First-principles data

With G0W0 from r²SCAN, we obtain for lithium indium sulfide (LiInS2) (space group Pna21) (start: r²SCAN) a minimum direct G0W0 band gap (r2SCAN starting point) of 3.89 eV and an E_g,dir − E_g (G0W0 on r2SCAN) of 0.00 eV. Measurements on it find a band gap of 3.59 eV (298 K).
With G0W0 from r²SCAN, we obtain for BLiO2 (space group Pna21) a minimum direct G0W0 band gap (r2SCAN starting point) of 11.99 eV and an E_g,dir − E_g (G0W0 on r2SCAN) of 0.40 eV. In experiments on BLiO2 (P21/c), the optical gap is 7.56 eV (vacuum-UV transmission cutoff).